Calculated properties

Compound	Symmetry	Case	Theory	Result	lab value
MgCdVO4	Cm, #8	-	HSE	maximum zone-centre vibrational frequency of the computational cell 753.8 cm^-1; largest local magnetic moment (spin contribution) 0.844 μ_B	-
wurtzite CdSe	P6_3mc, #186	+0.75% [11-20] uniaxial strain	r²SCAN	average volume per atom 28.9 A^3/atom	unstrained CdSe (P63mc): volume = 28.05 Å³/atom (diffraction)
HfZrGeP	R3m, #160	-	LAK	heat of formation -0.91 eV atom⁻¹	-
CsKGaCl5	Imm2	-	GGA-PBEsol	maximum zone-centre vibrational frequency of the computational cell 344.2 cm^-1	-